{"compound": "ZrSi2N4", "space_group": "P21/m", "method": "DFT-PBEsol", "remark": "doubtful", "reciprocal of the direction-averaged inverse hole effective mass [m0]": 1.490}
{"compound": "SnTiS2Se2", "system": "ultrathin sheet", "method": "DFT-PBEsol", "density of electronic states g(E) within roughly 0.2 eV on either side of the Fermi level [states/eV per atom]": 0.209}
{"compound": "wurtzite CdO", "system": "+1% equibiaxial strain in (0001)", "method": "DFT-PBEsol", "remark": "without LO-TO splitting", "highest optical phonon frequency at Γ [cm^-1]": 420, "measured": "unstrained CdO (rocksalt, Fm-3m): highest zone-centre phonon = 262 cm⁻¹ (infrared measurements)"}
{"compound": "Li2MnF6", "space_group": "P-31m", "method": "DFT-PBE", "largest on-site spin moment [Bohr magnetons]": 2.679}
{"compound": "YSc2InN4", "space_group": "R-3m", "method": "DFT-HSE06", "computed Eg (direct) [eV]": 2.670}
{"compound": "Ta3V3Mn4Ge6", "space_group": "P-62m", "method": "DFT-PBE", "formation energy [eV atom⁻¹]": -0.21}
{"compound": "Zr2NbCN2", "space_group": "Immm", "method": "PET-MAD-S 1.6 (machine-learned potential)", "Hill shear modulus [GPa]": 142.5, "Hill-averaged Young's modulus [GPa]": 351.9}
{"compound": "In3GaSe3S", "space_group": "P3m1", "system": "+0.5% equibiaxial strain in (0001)", "method": "PBE+D3(BJ)", "average volume per atom [Å3/atom]": 27.4}
{"compound": "CoPdCu", "space_group": "P-3m1", "system": "-0.75% equibiaxial strain in (0001)", "method": "DFT-PBE", "computed Eg [eV]": 0.00}
{"compound": "FeSi-type RuSi", "system": "+1.5% equibiaxial strain in (001)", "method": "DFT-PBE", "E(ε) − E(0) [meV/atom]": 4.968, "average in-plane stress (σxx + σyy)/2 (tensile > 0) [GPa]": 4.008}
{"compound": "GeZrO4", "space_group": "Cmmm", "method": "SevenNet-0 (machine-learned potential)", "remark": "without LO-TO splitting", "highest optical phonon frequency at Γ [cm^-1]": 750, "measured": "GeZrO4 (I41/a): highest zone-centre phonon = 802 cm⁻¹ (powder, Raman spectroscopy)"}
{"compound": "Ga2NP", "space_group": "P3m1", "system": "using the Al2NP cell parameters", "method": "MACE-MPA-0 (machine-learned potential)", "remark": "without LO-TO splitting", "highest optical phonon frequency at Γ [cm^-1]": 414}
{"compound": "InAlO3", "space_group": "R3m", "system": "under uniaxial strain of +1.6% in the [0001] direction", "method": "DFT-PBE", "lowest zone-center optical phonon frequency (negative if imaginary) [cm^-1]": 173.5}
{"compound": "Ba4InNbO8", "space_group": "C2/m", "system": "+3% equibiaxial strain in (100)", "method": "DFT-PBE", "E(ε) − E(0) [meV/atom]": 13.72, "average in-plane stress (σxx + σyy)/2 (tensile > 0) [GPa]": 4.230}
{"compound": "CoPtSi2", "space_group": "Pm", "system": "at 3 gigapascals", "method": "PET-OMat-S (machine-learned potential)", "average volume per atom [Å3/atom]": 13.3}
{"compound": "WO3", "space_group": "P4/nmm", "method": "r2SCAN+rVV10", "Hill shear modulus [GPa]": 100.8, "Hill-averaged Young's modulus [GPa]": 254.9, "elastic stiffness c11 [GPa]": 358.6, "elastic stiffness c12 [GPa]": 203.5, "elastic stiffness c13 [GPa]": 95.03, "elastic stiffness c33 [GPa]": 216.9}
{"compound": "ordered Hf0.75Zr0.25O2", "space_group": "P-42m", "system": "under uniaxial strain of +2% in the [001] direction", "method": "DFT-PBEsol", "E(ε) − E(0) [meV/atom]": 3.819, "axial stress under uniaxial loading (tensile positive) [GPa]": 5.455}
{"compound": "cristobalite-type BPO4", "space_group": "I-4", "system": "under uniaxial strain of -1% in the [110] direction", "method": "DFT-r2SCAN", "ε(0)": 4.8}
{"compound": "RbMg2AsS", "space_group": "I-4m2", "method": "PBE+D3(BJ)+U", "remark": "doubtful", "orientationally averaged electronic relative permittivity εr,∞": 5.690, "long-wavelength index of refraction (isotropic average)": 2.385}
{"compound": "Mg2CdZnSe4", "space_group": "R-3m", "method": "MACE-MPA-0 (machine-learned potential)", "Hill shear modulus [GPa]": 27.40, "Hill-averaged Young's modulus [GPa]": 71.86, "elastic stiffness c11 [GPa]": 102.0, "elastic stiffness c12 [GPa]": 48.18, "elastic stiffness c13 [GPa]": 40.36, "elastic stiffness c33 [GPa]": 109.4}
{"compound": "Ge2SbGaTe5", "space_group": "P3m1", "system": "at 4 gigapascals", "method": "DFT (LDA)", "density of electronic states g(E) within roughly 0.2 eV on either side of the Fermi level [states/eV per atom]": 0.288}
{"compound": "Cr3SnO8", "space_group": "C2/m", "system": "+2.25% biaxial strain in the (001) plane", "method": "DFT (LDA)", "magnetic moment per atom [μB per atom]": 0.50}
{"compound": "MgTiO3", "space_group": "Cm", "method": "DFT (LDA)", "formation energy [eV atom⁻¹]": -3.13, "measured": "MgTiO3 (geikielite, rhombohedral, R-3): formation enthalpy = -1573 kJ/mol (298 K)"}
{"compound": "InLi7O4", "space_group": "C2/m", "method": "DFT-PBEsol", "average volume per atom [Å3/atom]": 12.6}
{"compound": "face-centered tetragonal In", "method": "DFT-r2SCAN", "average volume per atom [Å3/atom]": 26.4, "measured": "volume = 26.02 Å³/atom (diffraction)"}
{"compound": "Sr2ZrSnO6", "space_group": "I4/m", "system": "+2.25% biaxial strain in (001), no Poisson relaxation", "method": "vdW-DF-cx", "conduction-band effective mass [m0]": 0.48}
{"compound": "NaFeO2", "space_group": "R-3m", "system": "spins alternating (11-20) planes", "method": "WC", "magnetic moment per atom [μB per atom]": 0.00}
{"compound": "berlinite (AlPO4)", "space_group": "P3121", "system": "at 15 GPa", "method": "DFT-r2SCAN", "computed Eg [eV]": 7.01, "measured": "AlPO4 (phase not stated) at ambient pressure: optical gap = 8.1 eV"}
{"compound": "ordered Ge0.3Si0.7", "space_group": "Imm2", "method": "rVV10", "remark": "doubtful: it includes the strain energy of another functional's geometry", "formation energy [eV atom⁻¹]": 0.04}
{"compound": "Pt4PdNi3Si8", "space_group": "Pm", "system": "-2.4% equibiaxial strain in (001)", "method": "DFT (LDA)", "density of electronic states g(E) within roughly 0.4 eV on either side of the Fermi level [states/eV per atom]": 0.274, "E(ε) − E(0) [meV/atom]": 15.14, "average in-plane stress (σxx + σyy)/2 (tensile > 0) [GPa]": -7.343}
{"compound": "RbCuTiN2", "space_group": "P-4m2", "system": "+3% [100] uniaxial strain, lateral dimensions fixed", "method": "DFT-PBEsol", "reciprocal of the direction-averaged inverse hole effective mass [m0]": 1.159, "E(ε) − E(0) [meV/atom]": 7.942, "axial stress under uniaxial loading (tensile positive) [GPa]": 5.202}
{"compound": "Cr3TlTe3", "space_group": "P63/m", "method": "DFT-PBEsol", "mass density [g/cc]": 7.855, "mean distance to the closest neighbouring atom [Å]": 2.661, "a-axis lattice constant [Å]": 9.315, "lattice parameter c [Å]": 4.181, "average of the 10 shortest interatomic distances from the Cr site [Å]": 2.555}